Crystal	Space group	Method	V/N [Å³/atom]	observed
monoclinic Ca3WO6	Pc	r2SCAN+U	13.1	Ca3WO6 (P21/c): volume = 12.91 Å³/atom (diffraction)
rhombohedral Ti2CoRu2IrAl2	R3m	DFT-PBEsol	13.3	-